ScGaO3 in C2/c was studied in MACE-MPA-0 (machine-learned potential), where its Voigt–Reuss–Hill shear modulus equals 42.38 GPa, its VRH-averaged elastic modulus E equals 112.8 GPa, its νH equals 0.330, its polycrystalline longitudinal elastic wave velocity vl equals 6.360 km s⁻¹, its transverse acoustic velocity vT in polycrystalline form equals 3.201 km s⁻¹ and its Debye temperature from elastic constants equals 453.8 K.
Within SevenNet-l3i5 (machine-learned potential), cubic ZnS is found to have a Voigt–Reuss–Hill shear modulus of 29.79 GPa, a VRH-averaged elastic modulus E of 78.26 GPa, an elastic stiffness c11 of 93.61 GPa, an elastic stiffness c12 of 57.97 GPa and an elastic stiffness c44 of 42.05 GPa. Measurements on ZnS (F-43m) find a shear modulus of 33 GPa (cubic, polycrystal, 293 K), a Young's modulus of 75 GPa (zincblende), a C11 of 104.6 GPa (single crystal, 300 K), a C12 of 65 GPa (cubic, single crystal) and a C44 of 44.6 GPa (sphalerite, single crystal, 298 K).
SnGeSi4 in C2221 was studied in PET-MAD-S 1.6 (machine-learned potential), where its Voigt–Reuss–Hill shear modulus equals 44.74 GPa, its VRH-averaged elastic modulus E equals 111.9 GPa, its ω_max(Γ) of the simulation cell equals 460.9 cm⁻¹, its configurational energy (Imm2 ordering taken as zero) equals -6.527 meV atom⁻¹, its νH equals 0.250 and its empirically predicted hardness HV equals 6.755 GPa.
Within GGA-PBEsol, half-Heusler TiPtGe in #216 is found to have a Voigt–Reuss–Hill shear modulus of 64.63 GPa, a VRH-averaged elastic modulus E of 171.9 GPa, an elastic stiffness c11 of 224.8 GPa, an elastic stiffness c12 of 140.3 GPa and an elastic stiffness c44 of 85.95 GPa.
Within MACE-MPA-0 (machine-learned potential), trigonal MgSc2Si2O8 in #165 is found to have a Voigt–Reuss–Hill shear modulus of 27.68 GPa, a VRH-averaged elastic modulus E of 75.73 GPa, an elastic stiffness c11 of 135.4 GPa, an elastic stiffness c12 of 68.94 GPa, an elastic stiffness c13 of 79.56 GPa and an elastic stiffness c33 of 133.2 GPa.
Within EAM (force field), hexagonal Co2AgAl in #187 is found to have a Voigt–Reuss–Hill shear modulus of 45.97 GPa, a VRH-averaged elastic modulus E of 123.0 GPa, an elastic stiffness c11 of 199.4 GPa, an elastic stiffness c12 of 108.2 GPa, an elastic stiffness c13 of 82.12 GPa and an elastic stiffness c33 of 199.9 GPa.
Within MACE-MPA-0 (machine-learned potential), trigonal RuPdTiSi6 in #156 is found to have a Voigt–Reuss–Hill shear modulus of 24.69 GPa, a VRH-averaged elastic modulus E of 68.74 GPa, an elastic stiffness c11 of 113.7 GPa, an elastic stiffness c12 of 81.06 GPa, an elastic stiffness c13 of 103.3 GPa and an elastic stiffness c33 of 232.7 GPa.
orthorhombic Zr2TiVC4 in #47 was studied in SevenNet-l3i5 (machine-learned potential), where its Voigt–Reuss–Hill shear modulus equals 163.7 GPa and its VRH-averaged elastic modulus E equals 397.1 GPa.
Within SevenNet-l3i5+D3(BJ) (machine-learned potential), rhombohedral SbInSe2Te in #160 is found to have a Voigt–Reuss–Hill shear modulus of 12.85 GPa, a VRH-averaged elastic modulus E of 35.30 GPa, an elastic stiffness c11 of 64.25 GPa, an elastic stiffness c12 of 42.85 GPa, an elastic stiffness c13 of 38.06 GPa and an elastic stiffness c33 of 54.07 GPa.
Within PET-OMAD-S (machine-learned potential), monoclinic TaNb3P4 in #5 is found to have a Voigt–Reuss–Hill shear modulus of 97.27 GPa and a VRH-averaged elastic modulus E of 247.9 GPa.
Within MACE-MPA-0+D3(BJ) (machine-learned potential), rhombohedral In5As4Sb in #160 is found to have a Voigt–Reuss–Hill shear modulus of 18.20 GPa, a VRH-averaged elastic modulus E of 49.02 GPa, an elastic stiffness c11 of 84.47 GPa, an elastic stiffness c12 of 40.25 GPa, an elastic stiffness c13 of 34.85 GPa and an elastic stiffness c33 of 90.01 GPa.
Within PET-OMat-S (machine-learned potential), tetragonal CoPd3Ge2Si2 in #99 is found to have a Voigt–Reuss–Hill shear modulus of 52.31 GPa, a VRH-averaged elastic modulus E of 140.2 GPa, an elastic stiffness c11 of 256.4 GPa, an elastic stiffness c12 of 57.75 GPa, an elastic stiffness c13 of 110.2 GPa and an elastic stiffness c33 of 251.3 GPa.